Calculated properties

- α-germanium selenide: r²SCAN+rVV10, harmonic r2SCAN wavenumber of the lowest Γ-point optical phonon (negative when imaginary) 35 cm^-1, r2SCAN wavenumber of the highest optical mode at Γ excluding the non-analytical term 235 cm^-1, r2SCAN frequency of the softest cell-doubling mode (imaginary shown as negative) 24 cm^-1, max. imag. phonon freq. (r2SCAN, listed as negative, 0 if none) 0 cm^-1, maximum phonon frequency (r2SCAN) 237 cm^-1, average phonon frequency ⟨ω⟩ calculated with r2SCAN 134 cm^-1 [lab value: GeSe (gamma, hexagonal layered, P63mc): highest zone-centre phonon = 269 cm⁻¹ (Raman spectroscopy)]
- MgCu2Ge in Cmcm: r²SCAN, harmonic r2SCAN wavenumber of the lowest Γ-point optical phonon (negative when imaginary) 63 cm^-1, r2SCAN wavenumber of the highest optical mode at Γ excluding the non-analytical term 271 cm^-1, r2SCAN frequency of the softest cell-doubling mode (imaginary shown as negative) 39 cm^-1, max. imag. phonon freq. (r2SCAN, listed as negative, 0 if none) 0 cm^-1, maximum phonon frequency (r2SCAN) 271 cm^-1, average phonon frequency ⟨ω⟩ calculated with r2SCAN 163 cm^-1
- Ba2Ge4Te3Se7 in R32: r²SCAN+rVV10, harmonic r2SCAN wavenumber of the lowest Γ-point optical phonon (negative when imaginary) 11 cm^-1, r2SCAN wavenumber of the highest optical mode at Γ excluding the non-analytical term 312 cm^-1, r2SCAN frequency of the softest cell-doubling mode (imaginary shown as negative) 21 cm^-1, max. imag. phonon freq. (r2SCAN, listed as negative, 0 if none) 0 cm^-1, maximum phonon frequency (r2SCAN) 312 cm^-1, average phonon frequency ⟨ω⟩ calculated with r2SCAN 129 cm^-1
- AgAl3Sb2Te2 in P-4m2, element: Ag: r²SCAN+rVV10, harmonic r2SCAN wavenumber of the lowest Γ-point optical phonon (negative when imaginary) 32 cm^-1, r2SCAN wavenumber of the highest optical mode at Γ excluding the non-analytical term 348 cm^-1, r2SCAN frequency of the softest cell-doubling mode (imaginary shown as negative) 22 cm^-1, max. imag. phonon freq. (r2SCAN, listed as negative, 0 if none) 0 cm^-1, maximum phonon frequency (r2SCAN) 350 cm^-1, average phonon frequency ⟨ω⟩ calculated with r2SCAN 171 cm^-1